Computed values

cesium rubidium mercury antimonide (Cs<sub>2</sub>Rb<sub>2</sub>HgSb<sub>2</sub>) in No. 166, biaxial ε<sub>∥</sub> = -2%, (0001) plane by PBEsol+D3 => calculated band gap 0.8 eV
SrPdAuAsSb in No. 129 by vdW-DF => calculated band gap 0.0 eV
CoNi3 in P-6m2, +1.5% biaxial strain in the (0001) plane by HSE06 hybrid DFT => calculated band gap 0.0 eV
Ba3OS2 in P-3m1, P-3m1 order with 17% unlike pairs by r2SCAN0 => calculated band gap 3.9 eV
SnZr<sub>3</sub>Se<sub>6</sub>Te<sub>2</sub> in No. 156, pressurized to 4.5 GPa by LAK => calculated band gap 0.0 eV
indium vanadium oxide (In<sub>3</sub>VO<sub>4</sub>) in No. 44 by HSE06 hybrid DFT => calculated band gap 1.5 eV
Lu<sub>2</sub>S<sub>3</sub> (lutetium sesquisulfide) in No. 166, biaxial ε<sub>∥</sub> = +1%, (0001) plane by HSE06+D3 => calculated band gap 3.1 eV [experiment: unstrained Lu2S3 (R-3c): band gap = 3.2 eV]
La2NiO4 in I4/mmm by r2SCAN meta-GGA (remark: not the ground state) => calculated band gap 0.0 eV [experiment: band gap = 4.0 eV (K2NiF4 type)]
strontium palladium oxide (SrPd<sub>2</sub>O<sub>6</sub>) in No. 162 by GGA-PBEsol => calculated band gap 0.0 eV
Hf<sub>8</sub>Pt intermetallic in No. 139 by SCAN+rVV10 => calculated band gap 0.0 eV
Ba<sub>2</sub>GeF<sub>8</sub> in No. 12 by GLLB-SC => calculated band gap 9.1 eV
Pd6AuCu in P4/mmm, -2.4% uniaxial strain along [001] by HSE06 hybrid DFT => calculated band gap 0.0 eV
CoC<sub>6</sub>N<sub>6</sub>H<sub>3</sub> (trihydrogen hexacyanocobaltate) in No. 162 by HSE06 hybrid DFT => calculated band gap 6.7 eV
TiFe2Ga in Fm-3m, +1.5% biaxial strain in the (001) plane, other dimensions held by PBEsol+DMFT => calculated band gap 0.0 eV
Co4Cu5 in I4/mmm, on the lattice of Pd4Cu5 by PBEsol+DMFT => calculated band gap 0.0 eV
calcium fluorosilicate in No. 148 by GGA-PBEsol => calculated band gap 7.7 eV
Sc<sub>4</sub>SbTe<sub>2</sub>Se in No. 139 by vdW-DF => calculated band gap 0.0 eV
AlGaS<sub>2</sub>Se in No. 36, (010) in-plane biaxial strain of +1.6%, no out-of-plane cell relaxation by HSE06+D3 => calculated band gap 3.2 eV
BaAg<sub>2</sub>SiO<sub>3</sub>Se in No. 35, biaxial ε<sub>∥</sub> = +2%, (100) plane by revPBE0 => calculated band gap 1.9 eV
WRh<sub>2</sub>Ga intermetallic in No. 139 by PBEsol+DMFT => calculated band gap 0.0 eV
CuAgAl2Te4 in Aem2 by DFT-LDA => calculated band gap 0.3 eV
SrPbGe<sub>2</sub>O<sub>6</sub> in No. 225, under uniaxial strain of +1.5% in the [111] direction by r2SCAN meta-GGA => calculated band gap 0.3 eV
C2H6Hg2O6Te2 in C2/c, at 6 GPa by rVV10 => calculated band gap 1.1 eV
ZrTiSi in P-62m by HSE06 hybrid DFT => calculated band gap 0.0 eV